Calculated properties

Calculations on the (11-20) surface of wurtzite InN (space group P63mc) (7.0 Å film) with DFT-LDA yield an E<sub>vac</sub> − E<sub>VBM</sub> of 5.61 eV. With DFT-LDA, we obtain for a (11-20)-oriented surface of InAl<sub>2</sub>P<sub>2</sub>As (space group P3m1, No. 156) (8.0 Å thick film) an electron affinity of 4.48 eV. Calculations on a neutral O monovacancy (site 2 of 4) in BaSrTi<sub>2</sub>O<sub>6</sub> (space group Cm, No. 8) (relative to the pure elements, supercell of 30 atoms) with GGA-PBE (remark: doubtful: it includes the strain energy of another functional's geometry) yield a ΔE<sub>f</sub> of 5.22 eV. Calculations on a substitutional Zn impurity at the Al site in w-AlN (dopant: Zn, 5.56%) with GGA-PBEsol yield a length of lattice vector a of 3.132 Å, a c-axis lattice parameter of 4.999 Å, a doped-site bond distance d<sub>avg</sub>, averaged over the 4 nearest neighbours of 2.001 Å and a relative change in volume per atom of 0.771 %. With GGA-PBEsol, we obtain for a (110)-oriented surface of ferrite (Fe) (12.0 Å thick film) (remark: doubtful: it includes the strain energy of another functional's geometry) a surface energy of 2.88 J/m^2. In the lab, Fe (bcc, Im-3m) shows a mean surface energy of 2.1 J/m². With GGA-PBE, we obtain for a (11-20)-oriented surface of TiMoNH (space group R3m, No. 160) (7.4 Å thick film) a calculated energy band gap of 0.00 eV. With GGA-PBEsol, we obtain for the (11-20) surface of NbVC (space group P3m1) (4.5 Å film) a DOS within ~0.2 eV of E<sub>F</sub> of 0.894 states/eV per atom. Calculations on a substitutional Hf impurity at the Sc site in YScIn<sub>2</sub>N<sub>4</sub> (space group R-3m, No. 166) (1/4 substitution) with r²SCAN+SOC (remark: doubtful: it includes the strain energy of another functional's geometry) yield a substitutional energy of 1.33 eV. Calculations on Na<sub>2</sub>SrCdSb<sub>2</sub> (space group Pmc2<sub>1</sub>, No. 26) with GGA-PBEsol yield a length of lattice vector a of 4.747 Å, a lattice parameter b of 9.080 Å, a c-axis lattice parameter of 8.002 Å, a calculated density of 4.714 g/cm^3, an avg. NN distance r<sub>NN</sub> of 3.069 Å and an avg. distance from Sr to its 16 NNs of 3.714 Å. With GGA-PBEsol, we obtain for NaCd (space group Pmmn, No. 59) a length of lattice vector a of 3.138 Å, a lattice parameter b of 5.156 Å, a c-axis lattice parameter of 5.955 Å, a calculated density of 4.668 g/cm^3, an avg. NN distance r<sub>NN</sub> of 3.137 Å and a smallest interatomic separation of 3.137 Å. Calculations on Al<sub>3</sub>InPAs<sub>3</sub> (space group Pm, No. 6) with MACE-MPA-0 (machine-learned potential) yield a largest normal-mode wavenumber at the simulation cell's Brillouin-zone center of 371.9 cm-1 and an energy of mixing ΔE<sub>mix</sub> (reference states: In<sub>4</sub>PAs<sub>3</sub> and Al<sub>4</sub>PAs<sub>3</sub>, both in space group Pm) of 23.35 meV/atom. With MACE-MPA-0 (machine-learned potential), we obtain for Sn3Si (space group Fmm2) a bulk elastic modulus of 41 GPa. With PBE+D3(BJ), we obtain for a sheet of PbZnSeTe (space group R3m) (1 layer) a cleaving energy of 0.33 J/m^2. Calculations on a sheet of HfSeTe (space group P3m1) (3 layers) with rev-vdW-DF2 yield a DOS within ~0.2 eV of E<sub>F</sub> of 0.147 states/eV per atom. With GGA-PBE, we obtain for a (010)-oriented surface of VCoCu (space group Imm2, No. 44) (7.0 Å thick film) (remark: doubtful: it includes the strain energy of another functional's geometry) a surface energy of 2.98 J/m^2. Calculations on a sheet of W<sub>2</sub>S<sub>3</sub>Se (space group Cm, No. 8) (3-layer-thick film) with HSE06@PBE yield a calculated minimum direct energy gap of 1.434 eV. With PET-MAD-S 1.6 (machine-learned potential), we obtain for Al4In2PAs5 (space group Pm) a bulk elastic modulus of 65 GPa. With DFT-LDA, we obtain for AlIn3O6 (space group R3) a calculated density of 6.889 g/cm^3, an avg. NN distance r<sub>NN</sub> of 1.979 Å, a length of lattice vector a of 5.294 Å, a c-axis lattice parameter of 13.93 Å, an avg. distance from In to its 6 NNs of 2.175 Å and an avg. distance from Al to its 6 NNs of 1.933 Å. With AM05, we obtain for a (010)-oriented surface of MgSnO<sub>2</sub> (space group P2<sub>1</sub>/m, No. 11) (5.3 Å thick film) a calculated minimum direct energy gap of 1.453 eV. Calculations on TiGeO4 (space group Cmmm) with GGA-PBEsol yield a formation enthalpy of -2.46 eV per atom. Calculations on β-Ge<sub>3</sub>N<sub>4</sub> (space group P6<sub>3</sub>/m, No. 176) with WC yield a calculated minimum direct energy gap of 1.597 eV. Calculations on a (11-20)-oriented surface of W<sub>2</sub>CO (space group P3m1, No. 156) (4.4 Å thick film) with r2SCAN meta-GGA (remark: doubtful: it includes the strain energy of another functional's geometry) yield a surface energy of 1.54 J/m^2. Calculations on a (110) film of Cu (about 8 Å thick) with GGA-PBEsol (remark: doubtful) yield a DOS within ~0.2 eV of E<sub>F</sub> of 0.386 states/eV per atom. Calculations on Ba<sub>2</sub>HfZrS<sub>3</sub>O<sub>3</sub> (space group Cmmm, No. 65) with DFT-LDA (remark: doubtful: it includes the strain energy of another functional's geometry) yield an energy of mixing ΔE<sub>mix</sub> (reference states: Ba<sub>2</sub>HfZrO<sub>6</sub> and Ba<sub>2</sub>HfZrS<sub>6</sub>, both in space group P4/mmm) of 207.9 meV/atom. With WC, we obtain for the (001) surface of PtSn4 (space group Ccce) (9.8 Å film) an electron work function of 4.23 eV. As measured, PtSn4 (orthorhombic PtSn4, Ccce) has a work function of 4.7 eV (film, (010) face, photoemission secondary electron cut-off). Calculations on ZB GaAs with HSE06 hybrid DFT yield a calculated energy band gap of 1.29 eV. Experimentally, it has a band gap of 1.43 eV (sphalerite, at Γ). Calculations on a neutral Nb vacancy in sulvanite Cu3NbS4 (space group P-43m) (32-atom cell) with GGA-PBEsol yield an average nearest-neighbor outward relaxation at the defect site of -0.146 Å and a largest atomic shift in the host crystal of 0.155 Å. With r2SCAN meta-GGA, we obtain for a substitutional C impurity at the N site (site 4 of 4) in α-Si<sub>3</sub>N<sub>4</sub> (1/16 substitution) a M<sub>tot</sub> per cell of 1 Bohr magnetons and a highest spin magnetic moment among all atomic sites of 0.390 Bohr magnetons. With HSE06 hybrid DFT, we obtain for a substitutional P impurity at the S site in TlBiS<sub>2</sub> (space group R-3m, No. 166) (doped with 12.5% phosphorus and biaxially strained by +1.5% in the (0001) plane) (remark: doubtful) a M<sub>tot</sub> per cell of 0.250 Bohr magnetons and a highest spin magnetic moment among all atomic sites of 0.054 Bohr magnetons. Calculations on a (11-20)-oriented surface of CaBe<sub>2</sub>CS (space group P3m1, No. 156) (5.1 Å thick film) with HSE06@PBE yield an E<sub>vac</sub> − E<sub>VBM</sub> of 3.82 eV. Calculations on the (001) surface of rock-salt AgCl (space group Fm-3m) (8.4 Å film) with PBE+D3 (remark: doubtful: it includes the strain energy of another functional's geometry) yield a surface energy of 0.37 J/m^2. Calculations on Ba<sub>4</sub>HfZrSi<sub>4</sub>O<sub>16</sub> (space group P4, No. 75) with SevenNet-0 (machine-learned potential) yield a largest normal-mode wavenumber at the simulation cell's Brillouin-zone center of 1000 cm-1 and an energy of mixing ΔE<sub>mix</sub> (reference states: Ba<sub>2</sub>HfSi<sub>2</sub>O<sub>8</sub> and Ba<sub>2</sub>ZrSi<sub>2</sub>O<sub>8</sub>, both in space group P4bm) of -0.108 meV/atom.